First-principles data

BaTiO3 (Amm2), +0.75% biaxial strain in the (010) plane by GLLB-SC -> calculated band gap 4.16 eV [measured: unstrained BaTiO3 (perovskite, P4mm): band gap = 3.3 eV (approximate)]
B<sub>6</sub>N<sub>5</sub>P (Cm), (001) in-plane biaxial strain of -1.2% by GGA-PBE -> longest distance from P to its first shell of neighbours 1.841 Å, strain normal to the (001) plane 0.513 %
SrSn2As2 (R-3m), -1.6% biaxial strain in the (0001) plane by MACE-MPA-0 (machine-learned potential) (remark: without LO-TO splitting) -> highest zone-center phonon 182 cm-1
GaBAsSb (R3m) by GGA-PBE -> lowest optical phonon at the zone centre (negative if imaginary) 71.72 cm⁻¹
trigonal Ge<sub>2</sub>Bi<sub>2</sub>Te<sub>5</sub> by r2SCAN+rVV10 -> volume 31.2 Å³/atom
ordered Fe<sub>2</sub>As<sub>0.5</sub>P<sub>0.5</sub> (P2<sub>1</sub>/m), spin-polarized, FM by r²SCAN (remark: doubtful: it includes the strain energy of another functional's geometry) -> formation energy -0.08 eV/atom
ordered Sc<sub>0.8</sub>In<sub>0.2</sub>N (Immm) by GGA-PBEsol -> calculated band gap 0.52 eV
Ti<sub>3</sub>V<sub>2</sub>Si<sub>3</sub> (P6<sub>3</sub>/mcm), (10-10) in-plane biaxial strain of +3%, no out-of-plane cell relaxation by PW91 -> density of states within about 0.4 eV of the Fermi level 0.729 states/eV per atom
Zn<sub>3</sub>TlPAs<sub>2</sub> (P-6m2), (0001) in-plane biaxial strain of +0.5% by optB88-vdW -> volume 23.0 Å³/atom
Cu2InAlO4 (C2/m) by r²SCAN -> volume 11.8 Å³/atom
GaPt<sub>7</sub> (Fm-3m) by GGA-PBE (remark: doubtful: it includes the strain energy of another functional's geometry) -> formation energy -0.19 eV/atom
RuCo<sub>2</sub>Ni<sub>2</sub>Si<sub>10</sub> (I4mm), at 8 gigapascals by GGA-PBEsol -> density of states within about 0.4 eV of the Fermi level 0.268 states/eV per atom
Ti<sub>3</sub>Cr<sub>7</sub>Si<sub>6</sub> (P-62m) by GGA-PBE -> formation energy -0.45 eV/atom
Pb<sub>2</sub>MgH<sub>6</sub> (I4/mmm) by PET-OMAD-S (machine-learned potential) -> volume 11.6 Å³/atom
PbGeBi<sub>2</sub> (R3m) by PET-MAD-S 1.6 (machine-learned potential) (remark: doubtful: it relaxed to a cell whose proportions differ from the given one's by over 8%) -> volume 31.6 Å³/atom
strontium titanium trioxide (SrTiO<sub>3</sub>) (P4mm) by TPSS (remark: doubtful) -> volume 12.1 Å³/atom [measured: SrTiO3 (Pm-3m): volume = 11.91 Å³/atom (diffraction)]
HP3-silicon(IV) sulfide by GW (G₀W₀@PBE) -> calculated band gap 4.08 eV
barium disulfide (BaS<sub>2</sub>) (I4/mmm) by GGA-PBE -> electron effective mass 0.52 m_e
MgCr4S8 (R3m) by DFT-LDA (remark: doubtful: it includes the strain energy of another functional's geometry) -> formation energy -0.75 eV/atom
HfZrMo<sub>2</sub>N<sub>4</sub> (P-6m2), (0001) in-plane biaxial strain of -2% by GGA-PBE -> volume 10.8 Å³/atom
Ta<sub>3</sub>Co<sub>8</sub>Al (R3m), at 5 gigapascals by GGA-PBE -> change in volume -2.084 %
ZrSnN<sub>2</sub>Cl<sub>2</sub>, 2D slab by GLLB-SC -> calculated smallest direct gap 3.276 eV
Sr<sub>5</sub>Sb<sub>3</sub>O<sub>12</sub> (P-1), [010] axis strained uniaxially by +1.6% by MACE-MPA-0 (machine-learned potential) -> volume 14.9 Å³/atom
YYbAl<sub>2</sub>O<sub>6</sub> (P-3m1), under +2.4% shear between [1-100] and [0001] by PBE0 (remark: 4f levels left out) -> calculated band gap 6.14 eV
Zn<sub>2</sub>SnSiO<sub>6</sub> (R3), (11-20) in-plane biaxial strain of +2% by GGA-PBEsol -> electron effective mass 0.23 m_e
NiAs-type vanadium(II) sulfide by r²SCAN -> density 5.199 g/cm³, mean distance to the nearest neighbour 2.380 Å, lattice constant a 3.177 Å, lattice constant c 6.064 Å, mean distance from the V site to its 6 nearest neighbours 2.380 Å [measured: density = 4.89 g/cm³ (hexagonal, theoretical density), a = 3.36, c = 5.81 Å (NiAs type, composition may deviate from nominal)]
Al4P3As (Pm) by WC -> formation energy -0.57 eV/atom
Li<sub>2</sub>PbSi (P6<sub>3</sub>/mmc), at 2 gigapascals by PW91 (remark: doubtful) -> density of states within about 0.2 eV of the Fermi level 0.353 states/eV per atom
V2SiN (P4/mmm) by GGA-PBE (remark: not the ground state) -> density of states within about 0.2 eV of the Fermi level 0.944 states/eV per atom, mean Fermi velocity 3.303 10⁵ m/s, spin polarisation near the Fermi level 14.08 %, largest spin moment on one atom 0.576 μB
B1 magnesium monoxide by AM05 -> hole mass (harmonic mean over directions) 0.844 m_e
VW<sub>7</sub>N<sub>8</sub> (P3m1) by GGA-PBEsol -> lattice constant a 5.653 Å, lattice constant c 5.682 Å, density 15.31 g/cm³, mean distance to the nearest neighbour 2.133 Å, shortest distance from W to its first shell of neighbours 2.133 Å, longest distance from W to its first shell of neighbours 2.202 Å
AlMoN<sub>2</sub> (P-3m1), at 1.5 gigapascals by PET-MAD-S 1.6 (machine-learned potential) -> volume 9.1 Å³/atom